ordered ZnSe0.2Te0.8(100) surface (space group I-4m2), 6.4 Å thin film / HISS / calculated minimum vertical band gap: 2.707 eV
Cd3BeTe4(100) surface (space group I-42m), 9.4 Å thin film / HSEsol / calculated minimum vertical band gap: 1.367 eV
thortveitite-type Sc2Ge2O7 (space group C2/m), (110) surface, 15.4 Å film / HSEsol / calculated minimum vertical band gap: 5.877 eV
SnAg2BeS4 (space group I-4) / HSE06 / calculated minimum vertical band gap: 2.139 eV / harmonic mean of the directional hole effective masses: 0.672 m0
TeSO4(100) surface (space group Ima2), 9.9 Å thin film / PBEsol / calculated minimum vertical band gap: 1.807 eV
LaCsTe2(11-20) surface (space group R-3m), 11.7 Å thin film / r2SCAN / calculated minimum vertical band gap: 1.729 eV
SnGe2SeTe2(010) surface (space group Cm), 8.3 Å thin film / HSE06 / calculated minimum vertical band gap: 0.707 eV
ordered GaP0.5As0.5, (110)-cut slab, slab thickness of about 10 Å / HISS / calculated minimum vertical band gap: 1.384 eV
In2ZnGeN4 (space group I-42m) / HSE06 / calculated minimum vertical band gap: 1.550 eV
Ga3B2NP4 (space group R3m), (11-20) surface, 5.2 Å film / HSE06 / calculated minimum vertical band gap: 0.629 eV
CdC4N2H4Cl2(100) surface (space group C2/m), 5.8 Å thin film / HISS / calculated minimum vertical band gap: 4.262 eV
ordered HfS0.5Se1.5 (space group Pmn21), two-dimensional crystal, 2 ML / LDA / calculated minimum vertical band gap: 0.528 eV [observed: bulk HfS0.5Se1.5 (alloy, P-3m1): band gap 1.35 eV (300 K, optical absorption edge)]
ordered W0.5Mo0.5O3 (space group Pm), two-dimensional crystal, 2 ML / HSEsol / calculated minimum vertical band gap: 2.955 eV
SnZrO3 (space group R-3) / HSE06 / calculated minimum vertical band gap: 3.788 eV / harmonic mean of the directional hole effective masses: 0.532 m0
AlSrSiH(11-20) surface (space group P3m1), 4.2 Å thin film / HSEsol / calculated minimum vertical band gap: 1.535 eV
ordered ZnS0.6Se0.4(100) surface (space group Imm2), 3.9 Å thin film / N12 / calculated minimum vertical band gap: 2.929 eV